Task: estimate the r2SCAN+rVV10 result for KSbS2 (R-3m).
Answer: formation energy from the elements -0.81 eV/atom

Q: What does r2SCAN+rVV10 give for Bi<sub>2</sub>O<sub>2</sub>S (bismuth oxysulphide) (P-3m1)?
A: The density is 8.76 g cm⁻³, the decomposition energy (negative if stable) is 48 meV/atom and the cohesive energy (E<sub>coh</sub>) is 3.84 eV/atom.

Task: estimate the r2SCAN+rVV10 result for NaPbBrF<sub>2</sub> (Cmcm).
Answer: formation energy from the elements -2.30 eV/atom

Q: What does r2SCAN+U give for Rb<sub>2</sub>MgMnF<sub>6</sub> (P4/mmm)?
A: The largest local moment is 4.22 Bohr magnetons, the magnetization is 0.00 T and the magnetic energy difference ΔE = E<sub>other</sub> − E<sub>FM</sub> (lowest-energy other order) is -10.9 meV per magnetic atom.

Task: estimate the PBE force theorem result for MnCrSeS (Cm) (transition: Néel).
Answer: θ<sub>CW</sub> (magnetic force theorem) -1098 K

Task: estimate the HSE06 result for BaAl<sub>2</sub>B<sub>2</sub>O<sub>7</sub> (Pmn2<sub>1</sub>).
Answer: calculated band-gap energy 6.72 eV
Measurements on BaAl2B2O7 (R32) find an optical gap of 6.19 eV.

Q: What does r2SCAN give for Sr<sub>3</sub>NiRu<sub>2</sub>O<sub>9</sub> (C2/c)?
A: The mean atomic volume is 12.5 Å^3/atom.

Task: estimate the r2SCAN+rVV10 result for CdIn<sub>2</sub>S<sub>4</sub> (cadmium thioindate) (I-4).
Answer: magnetic moment per atom 0.00 μ_B/atom

Q: What does r2SCAN+U give for CuBe<sub>2</sub>CrO<sub>4</sub> (R-3m)?
A: The calculated band-gap energy is 2.67 eV.

Task: estimate the HSE06 result for Na<sub>2</sub>LiBe<sub>2</sub>F<sub>7</sub> (P-42<sub>1</sub>m).
Answer: magnetic moment per atom 0.00 μ_B/atom

Task: estimate the r2SCAN result for Li4CoCl6F (F-43m).
Answer: magnetic moment per atom 0.00 μ_B/atom

Task: estimate the r2SCAN+rVV10 result for CuZrI<sub>6</sub> (C2).
Answer: mean atomic volume 38.4 Å^3/atom

Task: estimate the PBE result for orthorhombic dysprosium orthoaluminate.
Answer: formation energy from the elements -3.30 eV/atom
Experimentally, it has a formation enthalpy of -1794.6 kJ/mol (perovskite, 298 K).

Q: What does r2SCAN give for K<sub>6</sub>BeSi<sub>8</sub> (Pa-3)?
A: The magnetic moment per atom is 0.00 μ_B/atom.

Task: estimate the r2SCAN result for orthorhombic perovskite yttrium orthocobaltite.
Answer: magnetic moment per atom 0.00 μ_B/atom

Task: estimate the r2SCAN+rVV10 result for Sn2SeS3 (Pm).
Answer: O<sub>2</sub> mass uptake (step 1) 3.9 %

Q: What does r2SCAN give for ScRhAs (P-62m)?
A: The shear modulus G is 66 GPa and the elastic modulus (E) is 174 GPa.

Q: What does r2SCAN give for RbFe(CN)<sub>3</sub> (R3m)?
A: The mean atomic volume is 15.4 Å^3/atom.

Q: What does r2SCAN+rVV10 give for ordered Ta<sub>1.5</sub>Nb<sub>0.5</sub>S (P4mm)?
A: The formation energy from the elements is -0.74 eV/atom.

Q: What does r2SCAN+rVV10 give for CsLi<sub>2</sub>Bi (Pmmn)?
A: The magnetic moment per atom is 0.00 μ_B/atom.

Q: What does r2SCAN+rVV10 give for CuCl2 (I-42d)?
A: The bulk modulus is 14 GPa.

Q: What does r2SCAN+rVV10 give for CrVO<sub>2</sub>F<sub>4</sub> (P1)?
A: The density is 3.86 g cm⁻³, the decomposition energy (negative if stable) is 2 meV/atom and the cohesive energy (E<sub>coh</sub>) is 5.14 eV/atom.

Q: What does r2SCAN+U give for FeO (ferrous oxide) (C2/c)?
A: The mean atomic volume is 10.3 Å^3/atom.
In experiments on FeO (R-3m), the volume is 10.07 Å³/atom (8 K, diffraction).

Task: estimate the r2SCAN result for K3Ba3VAs4 (P63mc).
Answer: magnetic moment per atom 0.18 μ_B/atom